DFT results

We ran r²SCAN+D4 on P3O4F5 (Cmc21) and found that its volume per atom is 16 Å3/atom.

We ran PBE on NaGdO2 (R-3m) and found that its volume per atom is 15 Å3/atom. Experiment gives NaGdO2 (I41/amd) a volume of 14.28 Å³/atom (diffraction).

We ran r²SCAN+U on CsMoF3 (P4/mmm) and found that its volume per atom is 19 Å3/atom.

When Mn6Fe3NiGa2 (I-4m2) is calculated with r2SCAN, the volume per atom is 13 Å3/atom.

When NaAuTe (P63/mmc) (spin polarisation off) is calculated with r2SCAN, the volume per atom is 27 Å3/atom. In experiments on NaAuTe (P63/mmc), the volume is 25.54 Å³/atom (diffraction).

When AcMnO3 (Imma) is calculated with r2SCAN, the volume per atom is 12 Å3/atom.

When FeF4 (R-3) is calculated with r²SCAN+U+rVV10, the volume per atom is 13 Å3/atom.

When Bi2CoHfO6 (Pc) is calculated with r²SCAN+U, the volume per atom is 13 Å3/atom.

We ran r²SCAN+rVV10 on K2CuF4 (P21/c) and found that its volume per atom is 16 Å3/atom. Experiment gives K2CuF4 (I4/mmm) a volume of 15.64 Å³/atom (diffraction).

When LiInI4 (I-4) is calculated with PBE, the volume per atom is 48 Å3/atom. In the lab, LiInI4 (P21/c) shows a volume of 40.04 Å³/atom (diffraction).

We ran r²SCAN+rVV10 on Cs2KBiCl6 (Fm-3m) and found that its volume per atom is 35 Å3/atom.

When AmRu2P2 (I4/mmm) is calculated with r2SCAN, the volume per atom is 17 Å3/atom.